| Compound | Space group | System | Method | Remark | Result | observed |
|---|---|---|---|---|---|---|
| Ag1 Cu2 Pt1 | No. 65 | - | optB86b-vdW | - | theoretical band gap 0.0 eV | - |
| Ge1 Sc1 Se3 | No. 148 | - | HSE06+D3(BJ) | doubtful | hole mass (harmonic mean over directions) 0.500 m_e | - |
| Mo1 P1 Ti1 | No. 59 | - | PBEsol | - | longitudinal speed of sound in a polycrystal 6.966 km/s; transverse speed of sound in a polycrystal 3.659 km/s; elastic Debye temperature 500.9 K | - |
| Cu1 In1 S4 Sn1 | No. 82 | - | r2SCAN | - | theoretical band gap 1.0 eV | Cu1 In1 S4 Sn1 (I-4): band gap 1.4 eV (nanostructure, UV-vis absorption) |
| Ni2 Sn1 | No. 59 | - | r2SCAN | - | theoretical band gap 0.0 eV | - |
| S2 Sn1 Te2 Ti1 | No. 5 | keeping the WSnS2Te2 lattice | B3LYP | - | theoretical smallest direct gap 1.401 eV | - |
| Ag1 Au1 | No. 141 | - | LDA | - | volume 16 Å³/atom | - |
| Cd3 S1 Se4 Zn2 | No. 160 | - | SevenNet-l3i5 (machine-learned potential) | - | bulk modulus 50 GPa | - |
| silver oxide (Ag2O) | No. 225 | - | PBEsol | - | theoretical band gap 0.0 eV | Ag2O (Pn-3m): band gap 1.2 eV |
| As1 In3 N1 Sb1 | No. 156 | - | MACE-MPA-0 (machine-learned potential) | - | shear modulus (Hill average) 14.21 GPa; Young's modulus (Hill average) 39.13 GPa; elastic constant C11 69.93 GPa; elastic constant C12 39.59 GPa; elastic constant C13 41.93 GPa; elastic constant C33 94.97 GPa | - |
| Mo3 Nb2 Ta4 | No. 164 | - | LDA | - | density of states within about 0.2 eV of the Fermi level 0.886 states/eV per atom | - |
| Au1 C1 Sc2 Ti1 | No. 123 | at 4 GPa | HSE06 | - | theoretical band gap 0.0 eV | - |